Calculated properties

## SbGa2Al3N6 in Cm
MACE-MPA-0 (machine-learned potential) results
remark: without LO-TO splitting
highest zone-center phonon: 747 cm⁻¹

## K5CuSb2 in R-3m
vdW-DF-cx results
computed smallest direct gap: 1.131 eV

## ordered Mg0.6Zn0.4O in R-3m, uniaxially strained by +1.5% along [0001]
DFT-PBEsol results
lattice constant a: 2.991 Å
lattice constant c: 37.08 Å
density: 4.920 g/cm³
mean distance to the nearest neighbour: 2.115 Å
shortest distance from Mg to its first shell of neighbours: 2.105 Å
longest distance from Mg to its first shell of neighbours: 2.121 Å

## WO3 in Pm-3m
DFT-r2SCAN results
volume: 13.7 Å³ per atom
experiment: WO3 (P21/c): volume 13.22 Å³/atom (diffraction)

## Sr2NbSnO6 in I4/m
SevenNet-0 (machine-learned potential) results
remark: without LO-TO splitting
highest zone-center phonon: 632 cm⁻¹

## Ge3As4 in P63
DFT-PBE results
remark: doubtful: it includes the strain energy of another functional's geometry
formation energy: 0.17 eV per atom

## ordered Sc0.25Al0.75N in Pm-3m, uniaxially strained by +1% along [110]
DFT-PBEsol results
energy relative to the unstrained cell: 1.296 meV/atom
uniaxial stress, positive in tension: 4.637 GPa

## ordered Ge0.5Sn0.5S2, two-dimensional (2D) nanosheet
PET-OMAD-S (machine-learned potential) results
lowest optical phonon at the zone centre (negative if imaginary): 83.50 cm⁻¹

## ordered AlP0.5Sb0.5 in P3m1, uniaxially strained by -3% along [11-20]
CHGNet 0.3.0 (machine-learned potential) results
energy relative to the unstrained cell: 2.633 meV/atom
uniaxial stress, positive in tension: -1.044 GPa

## ordered Si0.5Ge0.125Sn0.375 in Cm, +2.4% (001) biaxial strain
PET-OMat-S (machine-learned potential) results
volume: 26.9 Å³ per atom

## Nb in Im-3m, at 2 GPa
DFT-PBE results
volume: 17.8 Å³ per atom
experiment: Nb (Im-3m) at ambient pressure: volume 18.07 Å³/atom (diffraction)

## Ti3MoN2 in Imm2, -1% (100) biaxial strain
MACE-MPA-0 (machine-learned potential) results
energy relative to the unstrained cell: 2.348 meV/atom
mean in-plane stress, positive in tension: -3.064 GPa

## InBAs2 in R3m, with the lattice vectors of InBP2
DFT (LDA) results
density of states within about 0.2 eV of the Fermi level: 0.190 states/eV per atom
mean Fermi velocity: 4.798 10⁵ m/s

## TiS2 in P-3m1, +3% (0001) biaxial strain
r2SCAN+rVV10 results
remark: doubtful
density of states within about 0.2 eV of the Fermi level: 0.078 states/eV per atom

## NbMoN2 in Pnnm
DFT-PBEsol results
volume: 10.3 Å³ per atom

## SnSi5C6 in P3m1, -0.75% biaxial strain in the (10-10) plane
DFT-PBEsol results
volume: 11.1 Å³ per atom

## Ni3Ag2CuSn2 in Pm, +0.5% biaxial strain in the (010) plane
DFT-PBEsol results
longest distance from Cu to its first shell of neighbours: 2.813 Å
strain normal to the (010) plane: -0.487 %

## Sc4Ga3BN8 in Pm
GLLB-SC results
computed smallest direct gap: 3.662 eV

## Li2EuSiO4 in P3121
PBE+U results
magnetic moment: 0.88 μB per atom

## ThTe3, two-dimensional (2D) nanosheet
r2SCAN+SOC results
electron affinity: 4.69 eV

## BaSrZrSnO6 in P42/m
rigid-ion Morse (force field) results
remark: doubtful
bulk modulus: 166 GPa

## Li3Bi in P63/mmc, +0.8% uniaxial strain along [11-20]
HSE06@PBE results
computed band gap: 0.82 eV
experiment: unstrained Li3Bi (Fm-3m): band gap 0.7 eV (thermal gap)

## ordered Mg0.5Cd0.5S in P4/mmm
DFT-PBE results
volume: 19.4 Å³ per atom

## ordered Sc0.8Al0.2N in C2/m
DFT-PBE results
remark: doubtful: it includes the strain energy of another functional's geometry
formation energy: -1.70 eV per atom